Calculated properties

## Ga$_6$AlSb$_7$ [P1]
SCAN+rVV10 results
calculated largest spacing between adjacent energy levels near the Fermi level: 0.274 eV
calculated energy gap between occupied and unoccupied states: 0.274 eV

## Co$_3$Pd, film with its surfaces parallel to the (0001) planes, approximately 8 Å thick, with Cu on the outermost Pd sites
hybrid DFT (HSE06) results
calculated energy band gap: 0.00 eV

## La$_2$AuAl$_7$ [C222], Zn substitutional on Al (ZnAl) (site 5 of 5), 1-in-21 replacement
DFT (PBEsol) results
D(E) averaged from about 0.4 eV below to about 0.4 eV above E$_F$: 0.323 states/eV per atom

## Ru3NiAl4 [I4/mmm], neutral Ru-on-Ni antisite, 32-atom cell
DFT (r2SCAN) results
mean outward displacement of first-shell atoms from the defect site: -0.013 Å
largest host-atom relaxation distance: 0.043 Å

## CaLa3Te4 [Cmmm]
r2SCAN+SOC results
D(E) averaged from about 0.4 eV below to about 0.4 eV above E$_F$: 0.600 states/eV per atom

## Au$_2$PdSn [I$\bar{4}$m2], Ag substitutional on Pd (AgPd), 1-in-8 replacement
r2SCAN+SOC results
remark: doubtful: it includes the strain energy of another functional's geometry
substitutional energy: 0.58 eV

## iron monosilicide [Pm$\bar{3}$m], Ge substitutional on Si (GeSi), 1-in-16 replacement
SG4 results
D(E) averaged from about 0.4 eV below to about 0.4 eV above E$_F$: 0.500 states/eV per atom

## Mn$_2$Al$_3$Si$_2$ (010) [Cm], 7.5 Å thick film
DFT (PBEsol) results
calculated energy band gap: 0.00 eV

## Sr$_2$Ir, film with its surfaces parallel to the (110) planes, approximately 8 Å thick, with Rh on the outermost Ir sites
PBEsol+SOC results
D(E) averaged from about 0.2 eV below to about 0.2 eV above E$_F$: 0.868 states/eV per atom

## TiCuAl (11$\bar{2}$0) [P$\bar{6}$m2], 6.3 Å thick film
r2SCAN+rVV10 results
surface energy γ: 2.20 J m⁻²

## Ba2IrCuO6 [I4/m], neutral H interstitial, 30-atom cell, from the pure elements
PET-OMat-S (machine-learned potential) results
remark: not the ground state
formation energy E$_f$: -0.98 eV

## RbTlIn2I2Cl2 [P2/m]
optB88-vdW results
Voigt–Reuss–Hill shear modulus: 6.13 GPa
E$_{Hill}$: 16.42 GPa
polycrystalline Poisson's ratio ν (Hill average): 0.340
polycrystalline longitudinal sound velocity: 2.412 km s⁻¹
speed of sound (shear waves, polycrystal): 1.189 km s⁻¹
Θ$_D$ (elastic): 115.8 K

## RuIr$_2$Co, film with its surfaces parallel to the (100) planes, thickness ≈ 8 Å, indexed as {110} in the underlying tetragonal cell, Ni substituted for the outermost Ru
DFT (r2SCAN) results
magnetic moment per atom: 0.78 Bohr magnetons per atom

## α-dimagnesium tricarbide, Au substitutional on Mg (AuMg), 1-in-12 replacement
PBEsol+D3(BJ) results
remark: doubtful
total spin magnetic moment of the cell: 0.392 Bohr magnetons
highest spin moment of any atom: 0.056 Bohr magnetons

## YMnGe [Pnma], Zn substitutional on Mn (ZnMn), 1-in-8 replacement
DFT (r2SCAN) results
remark: doubtful: it includes the strain energy of another functional's geometry
substitutional energy: -0.11 eV

## kotulskite (PdTe) [P63/mmc], (10-10) surface, 14.4 Å film
r2SCAN+rVV10 results
workfunction: 4.97 eV

## ZrPd$_2$O$_6$ [P$\bar{3}$1m], Ir substitutional on Pd (IrPd), 1-in-6 replacement
DFT (r2SCAN) results
unit-cell edge length a: 5.111 Å
c-axis lattice parameter: 4.517 Å
average distance from the dopant site to its 6 nearest neighbors: 1.987 Å
ΔV/V (per-atom volumes): 0.430 %

## Ca$_3$Mg$_2$Al [P4/mmm]
PET-MAD-S 1.6 (machine-learned potential) results
formation energy: -0.12 eV/atom

## Sr$_2$Bi$_3$ [C2/m], Sn substitutional on Bi (SnBi) (9-fold site), 1-in-15 replacement
DFT (PBEsol) results
D(E) averaged from about 0.4 eV below to about 0.4 eV above E$_F$: 0.410 states/eV per atom

## NbMoW$_{12}$Al$_2$ [C2/m]
PET-MAD-S 1.6 (machine-learned potential) results
speed of sound (shear waves, polycrystal): 2.571 km s⁻¹
Θ$_D$ (elastic): 339.8 K

## MgHf$_2$O$_5$ (001) [Cmcm], 15.5 Å thick film
DFT (r2SCAN) results
average nearest-neighbor distance ⟨d$_{NN}$⟩: 1.972 Å
film thickness t from the outermost nuclear positions: 14.49 Å
shortest interatomic distance d$_{min}$: 1.832 Å

## Y6FeSb2 [P-62m]
DFT (PBEsol) results
unit-cell edge length a: 8.117 Å
c-axis lattice parameter: 4.084 Å
lab value: a = 8.158, c = 4.193 Å (diffraction)

## ScGeNbO6 [P42nm], Fe substituting for Ge, 12.5% Fe
hybrid DFT (HSE06) results
unit-cell edge length a: 4.657 Å
c-axis lattice parameter: 9.092 Å
average distance from the dopant site to its 6 nearest neighbors: 1.925 Å
ΔV/V (per-atom volumes): 0.345 %

## RaSrNiWO$_6$ [F$\bar{4}$3m], N substitutional on O (NO), 1-in-24 replacement
DFT (PBEsol) results
remark: not the ground state
substitutional energy: 4.09 eV

## PtCoGe [P3m1], (11-20) surface, 4.0 Å film
DFT (PBEsol) results
workfunction: 4.80 eV

## Bi$_2$Sb$_2$Te$_3$ (11$\bar{2}$0) [R$\bar{3}$m], 10.9 Å thick film
DFT (LDA) results
workfunction: 4.62 eV

## TiGa$_2$F$_8$ (010) [C2/m], 10.3 Å thick film
HISS+SOC results
calculated energy band gap: 2.88 eV

## Ti$_3$MoAl$_2$ [P$\bar{3}$m1]
DFT (PBEsol) results
bulk modulus B$_0$: 147 GPa

## Mg$_5$MnS$_6$ [C2/m], Fe substitutional on Mn (FeMn), 1-in-4 replacement
PBEsol+DMFT results
largest local d moment surviving at long times in the paramagnet: 4.792 Bohr magnetons
maximum short-time (τ = 0) d-shell moment: 4.813 Bohr magnetons

## Co2Pd3Ni [Cm], Ga substituting for Ni, 1 in 6
DFT (r2SCAN) results
remark: doubtful: the cells may differ in a second way, such as a distortion that only some of them made, so their differences needn't come from the stated change
unit-cell edge length a: 13.45 Å
b-axis length: 2.695 Å
c-axis lattice parameter: 4.629 Å
average distance from the dopant site to its 12 nearest neighbors: 2.661 Å
ΔV/V (per-atom volumes): 0.809 %

## Li$_3$OsO$_4$ [C2/m]
DFT (r2SCAN) results
remark: not the ground state
unit-cell edge length a: 9.753 Å
b-axis length: 2.938 Å
c-axis lattice parameter: 5.055 Å
mass per unit volume: 6.454 g/cm³
average nearest-neighbor distance ⟨d$_{NN}$⟩: 1.978 Å
angle between the a and c axes of the conventional cell: 102.3 °

## ZrPd$_2$ [I4/mmm], neutral vacancy on the Pd sublattice (VPd), palladium-rich, 27 atoms/cell
hybrid DFT (HSE06) results
remark: doubtful: it includes the strain energy of another functional's geometry
formation energy E$_f$: 2.20 eV